crystal, symmetry, system, experiment, method, theoretical minimum direct band gap [eV]
orthorhombic barium platinum hydride Ba2PtH6, Cmce, -, -, DFT (r2SCAN), 1.917
BN (boron nitride), -, "(110) thin film, ~9 Å thick", -, HSE06@PBE, 4.242
In3P2Sb, I-4m2, -, -, hybrid DFT (HSE06), 0.719
tetragonal indium aluminum nitride InAlN2, I-42d, "(1 1 0)-oriented surface, d_slab = 9.9 Å", "Al0.5In0.5N (alloy, wurtzite, P63mc): optical gap 2.56 eV (film, sputtered on sapphire, degenerate n-type 10^20-10^21 cm-3, Burstein-Moss shifted)", hybrid DFT (HSE06), 2.443
SnGeO4, P2/c, "(001) surface, 7.6 Å film", -, DFT (r2SCAN), 1.235
orthorhombic Cd2ZnS2Se, Imm2, "(1 0 0)-oriented surface, d_slab = 8.1 Å", -, hybrid DFT (HSE06), 2.825
cryolite-type Na3ScCl6, -, -, -, DFT (PBE), 4.029
rhombohedral mercury zinc telluride HgZnTe2, R3m, "(11-20)-oriented surface, d_slab = 11.1 Å", -, HSEsol, 1.565
rhombohedral calcium strontium fluoride CaSrF4, R-3m, "(11-20)-oriented surface, d_slab = 7.9 Å", -, RPBE+D3, 5.464
12R-lead iodide, -, "2D sheet, 3 layers thick", "PbI2 (P63mc): optical gap 2.58 eV (nanostructure, 3 layers, 3 nm, 4 K, exciton photoluminescence peak wavelength)", DFT-LDA, 2.181
BiSb3Te6, Cm, "sheet, 2 layers", "bulk BiSb3Te6 (alloy, R-3m): band gap 0.17 eV (FTIR absorption edge)", hybrid DFT (HSE06), 0.692
rhombohedral PbBrI, R3m, "2D sheet, 1-layer slab", -, rev-vdW-DF2, 2.976